Calculated properties

At the DFT-LDA level, LaCuP (P-6m2, no. 187) shows a net spin moment of 0.0 μB/atom.

According to HSE06 hybrid DFT, cubic cesium antimonide has a theoretical smallest direct gap of 1.72 eV. Experimentally, Cs3Sb (alloy, Fd-3m) has a band gap of 1.6 eV (300 K).

According to DFT (PBE), MnSe (R32) has a theoretical density of 5.69 g/cm3 and a cohesive energy of 3.63 eV/atom. When MnSe (Fm-3m) is measured, the density is 5.55 g/cm³ (288 K). When MnSe (α, Fm-3m) is measured, the cohesive energy is 697.9 kJ/mol (0 K, mass spectrometry).

At the r2SCAN meta-GGA level, VRh3Ge2 (Pmn21) shows a net spin moment of 0.0 μB/atom.

At the r2SCAN meta-GGA level, Si2B2O7 (C2, no. 5) (ISPIN = 1) shows a theoretical density of 1.85 g/cm3 and a cohesive energy of 6.54 eV/atom.

According to r2SCAN+rVV10, ThSnS3 (Pnma, no. 62) has a formation enthalpy of -1.5 eV/atom.

According to r2SCAN meta-GGA, Fe2BrF5 (P4/mmm, no. 123) has a theoretical density of 3.62 g/cm3, an E_compound − E_competing phases of 41 meV/atom and a cohesive energy of 4.14 eV/atom.

At the r2SCAN meta-GGA level, LiOsWO6 (R3, no. 146) shows a theoretical E_gap of 0.0 eV.

According to HSE06 hybrid DFT, Tl3OI (Pnma) has a theoretical E_gap of 0.8 eV.

At the r2SCAN meta-GGA level, orthorhombic cobalt diselenide (Pnnm, no. 58) shows a theoretical density of 6.90 g/cm3, an E_compound − E_competing phases of -42 meV/atom, a cohesive energy of 3.60 eV/atom and a density of states at the Fermi energy of 0.28 per eV per atom. In experiments on CoSe2 (Pnnm), the density is 7.22 g/cm³ (hastite, calculated from X-ray cell).

At the r2SCAN+rVV10 level, sodium tetrachloromercurate (Cmmm, no. 65) shows a net spin moment of 0.0 μB/atom.

At the the learned potential PET-MAD (on structures that it relaxed and DFT didn't) level, Rb2K4O3 (C2/m, no. 12) (ion: K, by: vacancy) shows a K vacancy migration barrier from a machine-learned potential of 0.20 eV.

According to r2SCAN meta-GGA, RbMn3O6 (P2/m, no. 10) has a V/N of 13 Å^3/atom.

At the HSE06+D3 level, α-PbO (P4/nmm) shows a theoretical smallest direct gap of 3.31 eV, a theoretical density of 9.69 g/cm3 and an E_compound − E_competing phases of -173 meV/atom. When it is measured, the smallest direct gap is 2.84 eV (300 K, optical absorption) and the density is 9.35 g/cm³ (litharge (tetragonal)).

At the r2SCAN+rVV10 level, TlBCl4 (P-1, no. 2) shows a net spin moment of 0.0 μB/atom.

At the HSE06 hybrid DFT level, zinc molybdate (P3_121, no. 152) shows a theoretical smallest direct gap of 5.59 eV. In the lab, ZnMoO4 (wolframite, P2/c) shows a band gap of 3.22 eV.

According to r2SCAN+U fit to orders, Monte Carlo, NiMnTiO4 (Imma) (transition: Curie) has a Curie temperature T_C by total-energy mapping of 70 K.

According to r2SCAN meta-GGA, ScNi2Ge (R-3m) has a net spin moment of 0.0 μB/atom.

According to DFT (PBE), CsS (Immm, no. 71) has a net spin moment of 0.0 μB/atom.

According to DFT (PBE), NdPtSn (Pnma, no. 62) (remark: 4f moments left out) has a net spin moment of 0.0 μB/atom.

According to r2SCAN+rVV10, BaCa2Br6 (I-42m, no. 121) has a net spin moment of 0.0 μB/atom.

At the r2SCAN meta-GGA level, K3Co5S9 (Cm, no. 8) shows a net spin moment of 0.0 μB/atom.

At the r2SCAN meta-GGA level, MoFeP (Pnma, no. 62) shows a theoretical density of 8.48 g/cm3, an E_compound − E_competing phases of 16 meV/atom, a cohesive energy of 5.02 eV/atom and a density of states at the Fermi energy of 0.37 per eV per atom.

At the r2SCAN+rVV10 level, cubic sodium selenoantimonate shows a theoretical density of 4.11 g/cm3 and a cohesive energy of 3.00 eV/atom.

According to r2SCAN meta-GGA, TiVBe3 (P4/mmm) has a net spin moment of 0.0 μB/atom.

At the DFT (PBE) level, RbLi2SrH5 (P4/mmm, no. 123) shows a V/N of 14 Å^3/atom.

At the HSE06+D3 level, KCu3Te2 (R-3m, no. 166) (ISPIN = 1) shows a theoretical smallest direct gap of 1.23 eV and a theoretical density of 6.22 g/cm3.

At the r2SCAN+rVV10 level, LiRaI3 (Pm-3m, no. 221) shows a formation enthalpy of -1.7 eV/atom.

At the r2SCAN+rVV10 level, ordered TiSe0.5S1.5 (Pm, no. 6) shows a V/N of 20 Å^3/atom.

At the HSE06 hybrid DFT level, AlTeI7 (Pc, no. 7) shows a theoretical smallest direct gap of 2.60 eV.

At the HSE06 hybrid DFT level, cesium hexafluoroarsenate (R-3m, no. 166) shows a theoretical smallest direct gap of 8.21 eV.

According to HSE06 hybrid DFT, CoCrO(AsO4) (C2/c, no. 15) has a largest local moment of 2.64 Bohr magnetons, a μ_0M_s of 0.00 T and an energy by which FM order is favored over the best competing order of -11 meV per magnetic atom.